- TiCu2STe2 [C2/m]: r2SCAN meta-GGA volume 21.9 Å³ per atom
- SnRaLiNaSe4 [I-4], +1.2% strain applied along the [001] axis: r2SCAN meta-GGA (remark: without LO-TO splitting) highest zone-center phonon frequency 316 cm⁻¹
- FeLiI4 [I-4]: HSE06 hybrid DFT (remark: not the ground state; without LO-TO splitting) highest zone-center phonon frequency 266 cm⁻¹
- Al2CuPtIr2 [C2]: r2SCAN meta-GGA lattice constant a 8.413 Å, lattice constant b 4.833 Å, lattice constant c 4.928 Å, density 13.94 g/cm³, mean distance to the nearest neighbour 2.574 Å, β of the conventional cell 124.0 °
- RuGa3 [P42/mnm]: PET-OMat-S+D3(BJ) (machine-learned potential) volume 17.6 Å³ per atom [expt.: volume = 17.56 Å³/atom (diffraction)]
- Pd3V [Pm-3m]: HSE06 hybrid DFT (remark: not the ground state) density of states within about 0.2 eV of the Fermi level 0.708 states/eV per atom, spin polarisation near the Fermi level 35.16 %, largest spin moment on one atom 2.197 μB
- PtPdGe2 [Pmn21]: PET-MAD-S 1.6 (machine-learned potential) bulk modulus 130 GPa
- ZnSrBaF6 [Imm2]: GGA-PBEsol mean electron effective mass 0.57 electron masses
- Ba2SeH2 [I4/mmm], -1% equibiaxial strain in (100): r2SCAN meta-GGA volume 24.0 Å³ per atom
- WCoPt [Imm2], +2% uniaxial strain along [010], other dimensions held: HSE06 hybrid DFT theoretical band gap 0.00 eV
- CuCsSe [Cmcm], -1.2% strain applied along the [100] axis: PBE0+SOC lowest optical phonon at the zone centre (negative if imaginary) 23.52 cm⁻¹
- zirconium disilicide [Cmcm], at p = 6 GPa: MS-PBEl density of states within about 0.2 eV of the Fermi level 0.201 states/eV per atom
- CrSrF6 [R-3m]: SOGGA11 density of states within about 0.2 eV of the Fermi level 0.987 states/eV per atom, spin polarisation near the Fermi level 100 %, largest spin moment on one atom 1.937 μB
- WTa [Fd-3m]: HSE06 hybrid DFT (remark: doubtful: it includes the strain energy of another functional's geometry) formation energy -0.06 eV per atom
- BiNi4Mn4Sb3 [P-43m]: GGA-PBEsol bulk modulus 123 GPa
- Zr2HfSe6 [P-31m]: HSE06+D3 volume 25.8 Å³ per atom